monoclinic Cu2SnS3 by PBE => volume 20.6 Å3/atom [observed: volume = 20.06 Å³/atom (293 K, diffraction)]
Ti3Ru2RhAs3 (Amm2) by r²SCAN => volume 14.9 Å3/atom
ScAl3O6 (R3) by HSE06 => volume 9.2 Å3/atom
Sc2Rh6B (Fm-3m) by r²SCAN => volume 14.0 Å3/atom
MnPt(CN)2 (I-4m2) by r²SCAN => volume 13.5 Å3/atom
Cs3Ag3Bi2 (I-43m) by r2SCAN+rVV10 => volume 37.9 Å3/atom
YHSe (P-6m2) by r2SCAN+rVV10 => volume 16.5 Å3/atom
Li4(HF2)F3 (P-6m2) by PBE => volume 8.5 Å3/atom